Computed values

| formula | symmetry | system | functional | remark | result | experiment |
|---|---|---|---|---|---|---|
| tetragonal CaMnRhP2 | I-4m2 | uniaxial ε_[100] = +1%, ε_⊥ = 0 | PBEsol | - | lowest optical phonon at the zone centre (negative if imaginary) 177.0 cm⁻¹ | - |
| tetragonal WMoSi4 | P4/mmm | - | SCAN+rVV10 | - | formation energy -0.38 eV/atom | - |
| tetragonal Ir3ZnGa2 | P4/mmm | - | PBEsol | - | density of states within about 0.2 eV of the Fermi level 0.187 states/eV per atom; shear modulus (Hill average) 101.6 GPa; Young's modulus (Hill average) 267.8 GPa; elastic constant C11 370.2 GPa; elastic constant C12 185.8 GPa; elastic constant C13 181.0 GPa | - |
| Mg2ZnHg3Se3Te3 | Cm | - | PBEsol | - | formation energy -0.50 eV/atom | - |
| hexagonal CaO | P63/mmc | +0.75% biaxial strain parallel to (0001) | PET-MAD-S 1.6 (machine-learned potential) | - | volume 14.0 Å³/atom | unstrained CaO (Fm-3m): volume = 13.91 Å³/atom (diffraction) |
| rhombohedral Ga4B3Sb7 | R3m | - | AM05 | - | density of states within about 0.4 eV of the Fermi level 0.072 states/eV per atom | - |
| orthorhombic SrAl2Se4 | Cccm | - | PBEsol | - | formation energy -1.25 eV/atom | - |
| cubic BaSrOsH6 | F-43m | - | MS1 | - | volume 13.5 Å³/atom | - |
| trigonal Ti2Si3C5 | P3m1 | in the W2Si3C5 lattice | HSE06 | without LO-TO splitting | highest zone-center phonon 839 cm-1 | - |
| Ta2TiC3 | I4/mmm | - | r2SCAN | - | density of states within about 0.2 eV of the Fermi level 0.303 states/eV per atom; shear modulus (Hill average) 226.8 GPa; Young's modulus (Hill average) 547.8 GPa; elastic constant C11 608.1 GPa; elastic constant C12 205.1 GPa; elastic constant C13 138.2 GPa | - |
| cubic perovskite CsMgCl3 | - | - | PET-OMAD-S (machine-learned potential) | - | bulk modulus 35 GPa | - |
| rhombohedral Ga2AlBP4 | R3m | -0.75% biaxial strain parallel to (11-20) | HSE06 | - | theoretical band gap 1.62 eV | - |